Calculated properties

NaY$_{3}$S$_{3}$TeSe in P$\bar{6}$, hexagonal | PBEsol | computed E$_{g}$: 1.3 eV
HfSiO$_{4}$ in F$\bar{4}$3m, cubic | PET-OMat-S (machine-learned potential) | polycrystalline shear modulus in the Voigt-Reuss-Hill approximation: 21.70 GPa | E$_{Hill}$: 61.00 GPa | elastic tensor component C$_{11}$: 127.0 GPa | elastic tensor component C$_{12}$: 98.02 GPa | elastic tensor component C$_{44}$: 28.43 GPa; vs measured: HfSiO4 (I41/amd): Young's modulus 297 GPa (powder, nanoindentation)
LiMnBO$_{3}$ in P$\bar{6}$, hexagonal | PBE+U | magnetic moment per atom: 0.3 μ_B/atom
Sb$_{2}$S$_{3}$, 2D form | HSE06@PBE | VBM depth below vacuum: 6.2 eV
Al$_{4}$P$_{2}$AsSb in Pmm2, orthorhombic, uniaxial strain ε = -1% along [010] | GFN1-xTB (tight binding) | strain energy per atom: 0.637 meV per atom | σ$_{uniaxial}$ (tensile > 0): -0.922 GPa
Mo$_{2}$Rh in Fm$\bar{3}$m, cubic | r2SCAN (remark: doubtful: it includes the strain energy of another functional's geometry) | formation enthalpy: 0.8 eV atom⁻¹
Ga$_{2}$NP in P$\bar{4}$m2, tetragonal | GW (G0W0 from PBE) | computed E$_{g}$: 1.1 eV
AgSeVO$_{5}$ in Pbcm, orthorhombic, biaxially strained by +0.75% in the (100) plane | PBEsol | average volume per atom: 13 A^3/atom
ZrI4 in P-43m, +2% biaxial strain in the (001) plane | GW (G0W0 from PBE) | computed minimum direct band gap: 4.501 eV
Nd$_{2}$V$_{2}$O$_{7}$ in Fd$\bar{3}$m, cubic, ε$_{biax}$ = +3% in the (001) plane, all other strains zero | PBEsol | magnetic moment per atom: 0.7 μ_B/atom
HfNbW2O8 in C2/m, monoclinic | LDA (VWN) | electronic DOS in a window of about ±0.4 eV centered on the Fermi energy: 0.535 states/eV per atom
rock-salt LiI | r2SCAN | bulk modulus B$_{0}$: 21 GPa; vs measured: bulk modulus 18.8 GPa (NaCl type)
ZnGeO$_{3}$ in Cm, monoclinic | PBE | computed E$_{g}$: 0.0 eV
AlCu in R$\bar{3}$m, rhombohedral, +2.4% strain along the [0001] axis, no transverse cell relaxation | rSCAN | electronic DOS in a window of about ±0.2 eV centered on the Fermi energy: 0.289 states/eV per atom | avg. Fermi velocity v$_{F}$: 9.726 10⁵ m/s
AuCu$_{2}$I$_{3}$ in P3m1, trigonal, uniaxial strain ε = -2.4% along [11$\bar{2}$0] | PBE+D4 | m$_{h}$* (harmonic average over directions): 0.332 mₑ | strain energy per atom: 1.445 meV per atom | σ$_{uniaxial}$ (tensile > 0): -0.676 GPa
In2CS in R3m, +1% biaxial strain in the (0001) plane | PBEsol | length of lattice vector a: 3.833 Å | c lattice constant: 19.72 Å | mass density: 5.435 g/cm^3 | average nearest-neighbor distance ⟨d$_{NN}$⟩: 2.277 Å | smallest first-neighbour distance of carbon: 2.153 Å | distance from C to its farthest first-shell neighbor: 2.249 Å
AgI in P63mc, started as P63mc | vdW-DF | average volume per atom: 37 A^3/atom; vs measured: AgI (P6mm): volume 34.45 Å³/atom (diffraction)
PtHgO$_{2}$ in P2$_{1}$/c, monoclinic | PBEsol | average volume per atom: 15 A^3/atom
ScZnAlO$_{4}$ in R3m, rhombohedral, biaxially strained by +2% in the (0001) plane | PET-OMAD-S (machine-learned potential) | strain energy per atom: 7.585 meV per atom | mean in-plane stress σ$_{∥}$ (positive = tensile): 5.413 GPa
BaErPI2 in P-6m2, 6 GPa | HSE06 | largest atomic spin magnetic moment: 2.991 μ_B
MnCu in R-3m | PBEsol (remark: doubtful) | formation enthalpy: 0.3 eV atom⁻¹
ordered Ga$_{0.5}$Sc$_{0.5}$N in P3m1, trigonal | PBEsol | computed E$_{g}$: 2.0 eV
SrZrFe4 in F-43m, at 16 GPa | PBE (remark: doubtful) | density of states at the Fermi energy: 0.987 states/eV per atom | spin polarization near E$_{F}$: -6.71 %
Ag5Pb2O6 in P-31m | LDA | electronic DOS in a window of about ±0.4 eV centered on the Fermi energy: 0.120 states/eV per atom
LaTeCl in P4/nmm, tetragonal, uniaxial strain ε = -3.6% along [110] | PBE0 | computed minimum direct band gap: 1.687 eV
ordered W$_{0.5}$Mo$_{0.5}$O$_{3}$, 2D form, in-plane ε$_{xx}$ = ε$_{yy}$ = -2.4% | PBE | strain energy per atom: 17.50 meV per atom | mean normal membrane stress (tension positive): -6.310 N/m
Mo$_{4}$Re in C2/m, monoclinic, biaxially strained by +0.5% in the (001) plane | PBEsol | average volume per atom: 15 A^3/atom
RuCu$_{2}$Al$_{6}$ in Fmmm, orthorhombic | PBEsol | average volume per atom: 16 A^3/atom
BaMn2Bi2 in I4/mmm, +2.4% biaxial strain in the (100) plane | r2SCAN | largest atomic spin magnetic moment: 4.146 μ_B; vs measured: unstrained BaMn2Bi2 (ThCr2Si2-type, I4/mmm): ordered moment 3.83 μB (single crystal, for Mn, 4 K, single-crystal neutron diffraction)
ordered Cd$_{0.8}$Hg$_{0.2}$Se in I$\bar{4}$, tetragonal | MACE-MPA-0 (machine-learned potential) | elastic tensor component C$_{44}$: 19.17 GPa
SnSi2O6 in C2/c, +0.5% biaxial strain in the (100) plane | PBEsol | lowest zone-centre optic mode frequency (negative when imaginary): 120.6 1/cm | mean electronic dielectric constant ε$_{∞}$: 3.100 | directionally averaged long-wavelength refractive index: 1.761
Mn$_{2}$AlAs$_{3}$ in P$\bar{6}$m2, hexagonal | PBE | magnetic moment per atom: 1.0 μ_B/atom